{"formula": "ordered Hf0.25Zr0.75N", "sg": "No. 123", "xc": "PET-OMat-S (machine-learned potential)", "remark": "without LO-TO splitting", "highest optical phonon frequency at Γ [1/cm]": 484}
{"formula": "zinc-blende ZnSe", "sg": "F-43m", "case": "-1% biaxial strain in the (001) plane", "experiment": "unstrained ZnSe (F-43m): volume = 22.55 Å³/atom (diffraction)", "xc": "PBE", "volume [Å3/atom]": 23}
{"formula": "ordered Ta0.5Nb0.5Ir3", "sg": "No. 225", "xc": "LDA", "formation enthalpy [eV atom⁻¹]": -0.7}
{"formula": "ordered Mg0.5Zn0.5O", "sg": "No. 123", "case": "+2.4% biaxial strain parallel to (001)", "xc": "MS2", "hole eff. mass (directional harmonic avg.) [mₑ]": 0.740, "strain energy per atom [meV/atom]": 8.727, "average of the two in-plane principal stresses (tension taken as positive) [GPa]": 5.726}